DFT results

formula  space group  case  functional  remark  result  observed
Al2Ag3In3  P-6m2  -  PBE  -  volume 21 Å³ per atom  -
baddeleyite (zirconia)  -  +1.6% biaxial strain in the (010) plane  revPBE  doubtful  electron effective mass 2.98 electron masses  -
BaCuSnTe4  No. 82  -  MS2  doubtful: it includes the strain energy of another functional's geometry  formation energy -0.5 eV per atom  -
TiSnSe4  -  sheet, -1.5% biaxial strain in its plane  PBE  -  work function 5.5 eV  -
wurtzite boron phosphide  No. 186  -1.5% uniaxial strain along [11-20]  PBE  -  calculated band gap 0.9 eV  unstrained BP (F-43m): band gap = 2.0 eV (298 K)
Sc2InAlO6  No. 146  -  MACE-MPA-0+D3(BJ) (machine-learned potential)  -  volume 11 Å³ per atom  -
MoSSe  P-6m2  -  optB88-vdW  -  calculated smallest direct gap 0.662 eV  -
MoFeP  No. 62  +1.5% uniaxial strain along [001]  PBEsol  -  longest distance from P to its first shell of neighbours 2.573 Å; mean transverse strain -0.415 %  -
WAs2  P6222  -  SevenNet-0 (machine-learned potential)  without LO-TO splitting  highest zone-center phonon 200 cm⁻¹  -
Ba2PSbS6  No. 225  -  LDA  -  volume 22 Å³ per atom  -
LaYRu4P4  No. 12  -  PBE  -  volume 16 Å³ per atom  -
Sr3NbTi2O9  No. 123  -3% biaxial strain in the (001) plane  PBE  -  volume 12 Å³ per atom  -
Cd2Ta2O7  Fd-3m  +4.5% shear strain between [001] and [110]  PBEsol  -  mean distance to the nearest neighbour 2.037 Å; shortest distance from Cd to its first shell of neighbours 2.214 Å; longest distance from Cd to its first shell of neighbours 2.288 Å  -
cubic niobium nitride  -  -  PBE  -  bulk modulus 309 GPa  bulk modulus = 319 GPa (on a polycrystal)
WMoS4  -  sheet, +1% biaxial strain in its plane  r2SCAN  -  electron affinity 4.4 eV  -
GaAl3N4  No. 156  -  GW (G0W0@PBE)  -  calculated smallest direct gap 4.834 eV  Al0.75Ga0.25N (alloy, wurtzite, P63mc): band gap = 5.25 eV (film, 300 K, deep-UV photoluminescence)